First-principles data

Crystal	Space group	Case	Theory	Remark	Result	observed
Rb3K3H4Cl2	#5	-	r²SCAN	-	volume 28 Å³ per atom	-
NiTa7	#229	-	PBEsol	-	density of states within about 0.2 eV of the Fermi level 0.986 states/eV per atom	-
SiO2	P6222	-1.6% uniaxial strain along [0001]	r²SCAN	-	calculated smallest direct gap 6.559 eV	unstrained SiO2 (P42/mnm): optical gap = 8.75 eV (single crystal, 290 K, optical absorption threshold)
C4H10N2S4	P21/c	-	LDA	-	mean electron mass 1.42 electron masses	-
In2TeS4	#12	-	rev-vdW-DF2	-	energy of formation -0.4 eV per atom	-
AgMnF6	#148	-	r²SCAN	doubtful	energy of formation -2.1 eV per atom	-
Fe14AlSi	Cmmm	-	HSE06	-	calculated band gap 0.0 eV	-
Al7Au2Y3	#166	-	PBEsol	-	density of states within about 0.4 eV of the Fermi level 0.380 states/eV per atom	-
Rb2KAg3Sb2	R-3m	-	HSE06	doubtful: it includes the strain energy of another functional's geometry	energy of formation -0.4 eV per atom	-
MnLa2CdO6	#148	-	PBEsol	-	energy of formation -2.6 eV per atom	-
C15 ZrCo2	Fd-3m	+1% biaxial strain in the (001) plane	HSE12	-	density of states within about 0.2 eV of the Fermi level 0.591 states/eV per atom; energy relative to the unstrained cell 1.761 meV/atom; mean in-plane stress, positive in tension 2.088 GPa	-
Pd6MnV	#123	-	PBEsol	-	calculated band gap 0.0 eV	-
Sn2Cu3NiCo2	#6	-0.5% strain applied along the [001] axis	SOGGA11	-	density of states within about 0.2 eV of the Fermi level 0.792 states/eV per atom; spin polarisation near the Fermi level -31.55 %; largest spin moment on one atom 0.813 μB	-
molybdenum trioxide-II	#11	applied [100]–[010] shear of +1.5%	r²SCAN	-	calculated band gap 2.3 eV	unstrained MoO3 (Pnma): optical gap = 3.05 eV (direct edge, optical spectra)
CoTa	#123	-	RPA@r²SCAN	-	energy of formation -0.1 eV per atom	-
zinc gallate spinel	-	+0.8% strain applied along the [001] axis	HSE06	-	calculated band gap 4.3 eV	-
In4GaP5	I-4	-	PET-OMat-S (machine-learned potential)	-	volume 25 Å³ per atom	-
Hg3MgS4	#215	-	MACE-MPA-0 (machine-learned potential)	-	volume 26 Å³ per atom	-
Rb2SI4	I4/mmm	on the lattice of Rb2SBr4	PBEsol	-	hole mass (harmonic mean over directions) 0.500 m_e	-
Zr4C2NO	Imma	-	r²SCAN	-	density 6.905 g/cm³; mean distance to the nearest neighbour 2.295 Å; lattice constant a 6.558 Å; lattice constant b 9.313 Å; lattice constant c 6.598 Å	-
Ba2Sr2Se3Te	Pmmm	+2% biaxial strain in the (001) plane	HSE06	-	lattice constant a 4.753 Å; lattice constant b 6.682 Å; lattice constant c 9.218 Å; density 4.619 g/cm³; mean distance to the nearest neighbour 3.277 Å; shortest distance from Ba to its first shell of neighbours 3.228 Å	-
In4AuAg	#51	-	r²SCAN+SOC	-	density of states within about 0.4 eV of the Fermi level 0.322 states/eV per atom	-
GaAlSb2	Cm	-	r²SCAN	-	volume 24 Å³ per atom	-
GaLi7	#2	-	HSE06	-	energy of formation -0.1 eV per atom	-